Computed values

Compound  Space group  System  measured  Method  Volume [Å³/atom]
Mn<sub>3</sub>PtN  R-3m  at a pressure of 8 GPa  Mn3PtN (Pm-3m) at ambient pressure: volume 12.53 Å³/atom (diffraction)  GGA-PBEsol  10.4
ordered IrGe<sub>0.5</sub>Si<sub>0.5</sub>  Pmn2<sub>1</sub>  -  -  PET-OMat-S (machine-learned potential)  15.3
ordered Mo<sub>0.75</sub>W<sub>0.25</sub>Se<sub>2</sub>  Pmm2  -  -  PBE+D3(BJ)  19.7
KNaO  F-43m  -  -  GGA-PBE  18.9